{"compound": "Heusler Ru2MnSb", "experiment": "ordered moment = 4.4 μB (for Mn, neutron diffraction)", "method": "GGA-PBEsol", "single-crystal elastic constant C12 [GPa]": 177.3, "single-crystal elastic constant C44 [GPa]": 126.2, "largest single-site spin moment (m_max) [Bohr magnetons]": 3.494, "Poisson's ratio (Hill)": 0.304, "vL (polycrystal) [km/s]": 5.814, "vt (polycrystal) [km/s]": 3.085}
{"compound": "TiF3", "space_group": "Pm-3m", "method": "r²SCAN", "single-crystal elastic constant C12 [GPa]": 30.58, "single-crystal elastic constant C44 [GPa]": 13.31, "largest single-site spin moment (m_max) [Bohr magnetons]": 0.929, "Poisson's ratio (Hill)": 0.345, "vL (polycrystal) [km/s]": 7.568, "vt (polycrystal) [km/s]": 3.681}